Mg7MnO8 (P4/mmm), -0.5% uniaxial strain along [110] by r2SCAN => unit-cell edge length a 4.223 Å, c 8.483 Å, crystal density 3.875 g/cm3, mean nearest-neighbor separation 2.096 Å, smallest first-neighbour distance of oxygen 2.048 Å, first-shell O bond distance (max.) 2.194 Å
Rb2LiAsF6 (Fm-3m), -3.6% uniaxial strain along [001] by r2SCAN => average electron effective mass 1.43 m_0
LuRhIn5 (P4/mmm) by MACE-MPA-0 (machine-learned potential) (remark: without LO-TO splitting) => highest optical phonon frequency at Γ 168 cm-1
Zr6GaP2 (P-62m), +3% biaxial strain in the (0001) plane by HSE06 => calculated energy band gap 0.0 eV
Pb2AlNbO6 (Fm-3m), +2.4% strain applied along the [110] axis by optB88-vdW (remark: doubtful) => average electron effective mass 0.58 m_0
Ta4ReS10 (Cm), in the Ta4ReSe10 lattice by HSE06 => density of states within about 0.4 eV of the Fermi energy 0.152 states/eV per atom, spin polarization around the Fermi energy -8.80 %, maximum spin magnetic moment on a single atom 0.511 μ_B
CrBi4Te7 (C2/m), +1.6% biaxial strain in the (010) plane by PBEsol => density of states within about 0.4 eV of the Fermi energy 0.280 states/eV per atom, spin polarization around the Fermi energy 48.84 %, maximum spin magnetic moment on a single atom 3.534 μ_B, strain energy 2.927 meV per atom, avg. in-plane stress (+ = tension) 0.914 GPa
TiNiPb (F-43m), in the TiPtPb lattice by LDA (VWN) => net spin moment 0.0 μB/atom
Zn2SbV3O8 (R-3m) by r2SCAN (remark: not the ground state) => E_f -2.0 eV/atom
CrPd5Cu2 (I4/mmm), on the lattice of CrNi5Cu2 by r2SCAN => bulk modulus B 530 GPa
Sc2C2N4O (C2/c) by PBEsol (remark: doubtful) => harmonic mean of the directional hole effective masses 1.642 m_0
CoPtPdCu (P4mm), spins up-up-down by OFR2 => net spin moment 0.2 μB/atom
IrTi4Al5 (P4/mmm) by r2SCAN+SOC => density of states within about 0.2 eV of the Fermi energy 0.744 states/eV per atom
Nb8Sn3AuC4 (Imm2), external pressure of 6 GPa by HSE06 => density of states within about 0.4 eV of the Fermi energy 0.380 states/eV per atom
TaNi3 (Pm-3m), on the lattice of TaRh3 by r2SCAN => calculated energy band gap 0.0 eV
A15 V3Au, -1% strain applied along the [001] axis by CHGNet 0.3.0 (machine-learned potential) => strain energy 0.509 meV per atom, uniaxial stress (+ tensile, − compressive) -1.235 GPa
InSnO3 (P-31m), ε_biax = -0.8% in the (0001) plane by r2SCAN => onset of the high-absorption region (α ≥ 10/μm) 3.177 eV, optical reflectivity at a wavelength of 589 nm 14.87 %, RI at 589 nm 2.237, extinction coefficient κ (λ = 589 nm) 0.178, RI at 193 nm 1.578, extinction coefficient κ (λ = 193 nm) 0.702
rock-salt NaCl (Fm-3m) by PBEsol (remark: without LO-TO splitting) => highest optical phonon frequency at Γ 169 cm-1 [measured: NaCl (Fm-3m): highest zone-centre phonon 164 cm⁻¹ (film, far-infrared transmission)]
MnCo2B4 (Immm), magnetic ordering: 90° spiral by LDA => atomic volume 7 A^3/atom
DyCuPb (P4222) by PBEsol => net spin moment 1.6 μB/atom
rhombohedral BiFeO3 (R3c) by PBEsol+U => net spin moment 0.0 μB/atom [measured: BiFeO3 (perovskite): saturation moment per atom 0.01 μB (in a saturating field, 5 K, weak ferromagnetism of canted antiferromagnet, epitaxial film, SQUID magnetometry)]
Ag4PbBi (F-43m) by LDA (remark: without LO-TO splitting) => highest optical phonon frequency at Γ 223 cm-1
C8H8BrNSe2 (P21), external pressure of 2 GPa by rVV10 (remark: doubtful) => harmonic mean of the directional hole effective masses 2.248 m_0
CaAsF (Cmcm) by PBEsol => atomic volume 18 A^3/atom
AuAlTeSe (P4mm) by PBEsol => crystal density 8.247 g/cm3, mean nearest-neighbor separation 2.662 Å, unit-cell edge length a 3.926 Å, c 11.25 Å, average of the 6 shortest interatomic distances from the Al site 2.750 Å
Ba4Pd4Li3CuZn4 (R3m) by PET-OMat-S (machine-learned potential) (remark: without LO-TO splitting) => highest optical phonon frequency at Γ 338 cm-1
GaAs5 (Cc), external pressure of 6 GPa by HSE06+D3(BJ) => calculated energy band gap 0.0 eV
Re3Pt12Cu (P4/mmm), shear strain of +3% between the [001] and [100] directions by r2SCAN+SOC => calculated energy band gap 0.0 eV
ScRh4Al3 (R-3m) by PBEsol => E_f -1.1 eV/atom
Co2Pt4AuCu (P4mm) by PET-OMat-S (machine-learned potential) => single-crystal elastic constant C44 65.91 GPa, Poisson's ratio (Voigt–Reuss–Hill average) 0.345, polycrystalline longitudinal sound velocity 4.018 km s⁻¹, aggregate shear-wave velocity VS 1.955 km s⁻¹, Debye temperature ΘD from the average sound velocity 268.9 K
Pb2Cd2SSe3 (Cm), external pressure of 1.5 GPa by BEEF-vdW => harmonic mean of the directional hole effective masses 0.479 m_0
CsSbN2 (Fd-3m) by MACE-MPA-0 (machine-learned potential) => atomic volume 23 A^3/atom